| Compound | Symmetry | Case | Theory | Volume [Å³ per atom] | measured |
|---|---|---|---|---|---|
| In4SnO8 | No. 12 | - | MACE-MPA-0 (machine-learned potential) | 15.0 | - |
| Bi2SeSTe | Cm | - | r2SCAN+D3(BJ) | 29.8 | - |
| Ta2VFeCo2 | No. 12 | - | HSE06 | 12.8 | - |
| CuInSn | No. 131 | - | HISS+SOC | 21.4 | - |
| Sr2Se3 | No. 109 | 3 GPa | mBEEF | 27.2 | - |
| ZrGeO4 (zirconium germanate) | No. 88 | (100)-plane biaxial strain: -0.8% | LDA | 10.2 | unstrained ZrGeO4 (I41/a): volume 10.41 Å³/atom (diffraction) |
| CaAgAsO4 | No. 63 | - | PBEsol | 13.7 | - |
| Ti2NbAlC2 | No. 186 | - | PBEsol | 12.6 | - |
| ordered Zn0.5Hg0.5Se0.5Te0.5 | No. 156 | (001)-plane biaxial strain: +3% | PET-OMAD-S (machine-learned potential) | 29.4 | - |
| SnCd4Se5 | No. 82 | - | r2SCAN+SOC | 30.5 | - |
| In3AsS3 | No. 8 | uniaxial strain ε = +1.5% along [001] | HSE06 | 28.7 | - |
| LaAg4In2 | No. 139 | - | vdW-DF2 | 24.8 | - |
| SrAu2Al3 | P6/mmm | - | SevenNet-l3i5 (machine-learned potential) | 20.7 | - |
| VW3CN3 | No. 187 | - | PET-OMAD-S (machine-learned potential) | 9.7 | - |
| CaB2O4 | Cccm | - | HISS+SOC | 9.5 | CaB2O4 (Pccn): volume 10.35 Å³/atom (diffraction) |
| YTa2Ru3 | P4/mmm | - | OFR2 | 17.0 | - |
| half-Heusler LiCaP | - | - | r2SCAN | 22.8 | - |
| CsAgAsCl6 | C2 | -0.5% uniaxial strain along [001] | r2SCAN+SOC | 33.8 | - |
| MgZn2O3 | No. 139 | - | PET-MAD-S 1.6 (machine-learned potential) | 9.6 | - |
| CaLaLuZn | I4/mmm | - | BEEF-vdW | 31.4 | - |
| PtNi2Si4 | No. 166 | 6 GPa | PBEsol | 13.1 | - |
| TlSiS3 | No. 162 | (0001)-plane biaxial strain: +0.5% | r2SCAN+D3(BJ) | 22.8 | - |
| Sc4AuCu3 | P4/mmm | - | PET-MAD-S 1.6 (machine-learned potential) | 17.7 | - |
| ordered Ga0.2Al0.8P | No. 82 | - | r2SCAN | 20.5 | - |